Computed values

1. SnGeN2 (Ima2, orthorhombic), aluminum incorporated on the tin sublattice (AlSn), 1-in-8 replacement: r2SCAN substitution energy -0.97 eV
2. TaNbC2 (Pmm2): PBEsol density of states within about 0.4 eV of the Fermi level 0.740 states/eV per atom
3. In, (110) film, about 15 Å thick, with Sn for the outermost In: PBEsol (remark: doubtful) density of states within about 0.2 eV of the Fermi level 0.611 states/eV per atom
4. TaRuN (P4/nmm), (100) surface, 7.6 Å film: r2SCAN (remark: doubtful: it includes the strain energy of another functional's geometry) surface energy 2.75 J/m²
5. Nb2Mo3 (C2/m, monoclinic), (100) surface plane, film 6.5 angstroms in thickness: r2SCAN density of states within about 0.2 eV of the Fermi level 1.119 states/eV per atom
6. HfZr2TiO8 (Pm, monoclinic), bismuth incorporated on the titanium sublattice (BiTi), 1-in-4 replacement: HSE06 theoretical widest gap near the Fermi level 2.407 eV, theoretical gap between filled and empty levels 0.677 eV, largest spin moment on one atom 0.223 μB
7. Hg2Zr2P3Cl3 (C2/m): HSE06@PBE theoretical band gap 0.72 eV
8. Cd2TeS (P-4m2, tetragonal): LDA theoretical widest gap near the Fermi level 0.464 eV, theoretical gap between filled and empty levels 0.464 eV
9. Sn3SSe5 (Cm, monoclinic), 2D slab, thickness 1 layer: PBEsol+D3 (remark: doubtful) ionization potential 5.88 eV
10. β-MgCl2 (P-3m1, trigonal): PBE+D3(BJ) volume 22.1 Å³ per atom [experiment: volume = 22.68 Å³/atom (diffraction)]
11. HfTiSiGe (Pmmm, orthorhombic), gallium incorporated on the germanium sublattice (GaGe), 12.5% Ga doping: PBE density of states within about 0.4 eV of the Fermi level 0.583 states/eV per atom
12. alpha-Ga2O3 (R-3c, rhombohedral), (0001) surface plane, film 4.5 angstroms in thickness: AM05 (remark: doubtful: it includes the strain energy of another functional's geometry) surface energy 1.20 J/m²
13. Mn2GaSi (Pmn2_1, orthorhombic), (100) surface plane, film 7.7 angstroms in thickness: LDA density of states within about 0.2 eV of the Fermi level 0.683 states/eV per atom, spin polarisation near the Fermi level -46.51 %, largest spin moment on one atom 2.977 μB
14. LuGaO3 (C2/m, monoclinic), (001) surface plane, film 17.9 angstroms in thickness: rev-vdW-DF2 electron affinity 4.93 eV
15. CSi5 (C2/m, monoclinic): MACE-MPA-0 (machine-learned potential) shear modulus (Hill average) 45.65 GPa, Young's modulus (Hill average) 114.1 GPa, Poisson's ratio (Hill average) 0.250, Vickers hardness (empirical estimate) 6.893 GPa, longitudinal speed of sound in a polycrystal 7.402 km/s, transverse speed of sound in a polycrystal 4.273 km/s
16. PtNiSi2 (Pmc2_1, orthorhombic), (010) surface plane, film 5.8 angstroms in thickness: LDA (remark: doubtful) density of states within about 0.2 eV of the Fermi level 0.618 states/eV per atom